Calculated properties

| Crystal | Symmetry | Functional | Result | experiment |
|---|---|---|---|---|
| Li5Pt2H12 | R-3m, #166 | r2SCAN | density 3.63 g cm⁻³; ΔE vs. competing phases 109 meV per atom; cohesive energy 2.82 eV atom⁻¹; DOS at the Fermi level 0.10 per eV per atom | - |
| NaIrS2 | R-3m | r2SCAN+rVV10 | volume per atom 17.4 A^3/atom | - |
| Fe2O3 | P3m1, #156 | r2SCAN+U | density 4.77 g cm⁻³; ΔE vs. competing phases 83 meV per atom | Fe2O3 (hematite, R-3c): density = 5.2 g/cm³ (298 K) |
| SmPt2B | P6_222, #180 | PBE | enthalpy of formation -0.97 eV atom⁻¹ | - |
| MoOCl2 | C2/m | r2SCAN+rVV10 | volume per atom 18.9 A^3/atom | - |
| Mo3GeSi5 | I4mm, #107 | r2SCAN | volume per atom 13.6 A^3/atom | - |
| Ca3Ge4B12 | P2/m | PBE | shear modulus G 55 GPa; Young's modulus E 139 GPa | - |
| NH6B | Pmn21 | PBE | enthalpy of formation -0.28 eV atom⁻¹ | - |
| Li2MnF6 | P42/mnm | r2SCANh | volume per atom 10.0 A^3/atom | Li2MnF6 (P-3m1): volume = 10.44 Å³/atom (diffraction) |
| CaPt2Ge2 | P4/nmm, #129 | r2SCAN | volume per atom 18.8 A^3/atom | - |
| LiBO2 | Pna21 | r2SCAN | density 2.88 g cm⁻³; ΔE vs. competing phases -27 meV per atom; cohesive energy 5.93 eV atom⁻¹ | LiBO2 (phase not stated): density = 2.18 g/cm³ (298 K, monoclinic) |
| CuCdBS3 | P2_1, #4 | HSEsol | calculated direct band gap 2.99 eV; density 4.65 g cm⁻³ | - |
| Cs2Te | Cmcm, #63 | r2SCAN | enthalpy of formation -1.15 eV atom⁻¹ | Cs2Te (Pnma): formation enthalpy = -361.42 kJ/mol (solution calorimetry) |
| SrLaSi4 | I-4m2, #119 | r2SCAN | density 4.19 g cm⁻³; cohesive energy 4.64 eV atom⁻¹; DOS at the Fermi level 0.30 per eV per atom | - |
| Sr4HgCdSn2 | P4/mmm, #123 | r2SCAN | net magnetization 0.00 μB/atom | - |
| CuCoP2O7 | P1, #1 | r2SCAN+U | calculated direct band gap 1.39 eV | - |
| RuOF3 | P4_2/mnm, #136 | r2SCAN | max. atomic moment 1.19 μB; magnetisation μ0M 0.00 T; lowest energy among non-FM spin configurations, referenced to FM -235 meV per magnetic atom | - |
| CuHgSCl | Pbam, #55 | r2SCAN+rVV10 | net magnetization 0.00 μB/atom | - |
| Sc2TiCrC4 | Immm, #71 | PBE | net magnetization 0.00 μB/atom | - |
| TcIrGa4 | F222, #22 | r2SCAN | enthalpy of formation -0.41 eV atom⁻¹ | - |
| LuAlO3 | R3c, #161 | DD-r2SCANH with spin-orbit coupling | calculated energy band gap 8.37 eV | - |
| CsRbAu2 | Amm2 | PBE | density 6.34 g cm⁻³; ΔE vs. competing phases -15 meV per atom; cohesive energy 2.21 eV atom⁻¹ | - |
| Sr2CrRuO6 | R-3, #148 | r2SCAN | volume per atom 11.7 A^3/atom | - |
| CaFe2O4 | R3m, #160 | r2SCAN+U | net magnetization 0.71 μB/atom | - |